WSSe, nanosheet, -0.8% in-plane biaxial strain / GFN1-xTB (tight binding) / strain energy per atom: 1.611 meV per atom / average in-plane stress (tensile positive): -1.080 N/m
SnSiC2 (space group P-6m2) / LDA (remark: doubtful) / hole effective mass m_h* harmonically averaged over directions: 0.571 m_0
ZrSiTe (space group P4/nmm) / PBE+D3(BJ) (remark: without LO-TO splitting) / highest Γ-point phonon frequency: 341 cm⁻¹
monoclinic SnCSi2O8 (space group C2, monoclinic), +3% biaxial strain parallel to (010) / CHGNet 0.3.0 (machine-learned potential) / V/N: 13.5 Å³ per atom
fluorite-type barium chloride / LDA (remark: without LO-TO splitting) / highest Γ-point phonon frequency: 175 cm⁻¹
orthorhombic Ir5Co3Al8 (space group Pmmm, orthorhombic) / PBE / total magnetic moment per atom: 0.07 μB per atom
CsCl-type ruthenium aluminide, uniaxial strain ε = -1% along [111] / PBEsol / density of states N(E) averaged over approximately E_F ± 0.2 eV: 0.803 states/eV per atom / average band velocity magnitude at E_F: 5.518 10⁵ m/s
rhombohedral TiNiSi4 (space group R-3m, rhombohedral), uniaxially strained by +1% along [11-20], zero transverse strain / LDA / density of states N(E) averaged over approximately E_F ± 0.2 eV: 0.341 states/eV per atom / strain energy per atom: 1.102 meV per atom / uniaxial stress (+ tensile, − compressive): 2.321 GPa
orthorhombic SnSi2O6 (space group C222, orthorhombic) / PET-OMat-S (machine-learned potential) / V/N: 16.5 Å³ per atom
cubic barium titanium oxide (space group Pm-3m, cubic), -1.6% biaxial strain parallel to (001) / PBE / V/N: 12.8 Å³ per atom [experiment: unstrained BaTiO3 (Pm-3m): volume = 12.87 Å³/atom (diffraction)]
ScYO3 (space group R3c), on the lattice of ScBiO3 / MACE-MPA-0+D3(BJ) (machine-learned potential) (remark: without LO-TO splitting) / highest Γ-point phonon frequency: 561 cm⁻¹
antiferrodistortive strontium titanium oxide / PBEsol / effective mass of electrons: 0.58 m_0 [experiment: electron mass = 1.5 m_e (single crystal, quantum oscillations)]
tetragonal HfMnC (space group I-4m2, tetragonal), lattice parameters set to NbMnC values / PBEsol / average nearest-neighbor distance: 2.020 Å / mean distance d_avg of the 3 nearest atoms from the Hf site: 2.130 Å
cubic Cs2PtAuO6 (space group Fm-3m, cubic) / PBE / density of states N(E) averaged over approximately E_F ± 0.2 eV: 1.242 states/eV per atom
rhombohedral W3Mn (space group R-3m, rhombohedral) / PBE / density of states N(E) averaged over approximately E_F ± 0.2 eV: 0.806 states/eV per atom / average band velocity magnitude at E_F: 4.352 10⁵ m/s / spin polarization near E_F: 41.84 % / largest atomic spin magnetic moment: 1.693 μB
monoclinic InAl5N6 (space group Cm, monoclinic), +2.4% biaxial strain parallel to (100) / r²SCAN / maximum first-shell In–neighbour separation r_max: 2.143 Å / strain perpendicular to the (100) plane: -1.756 %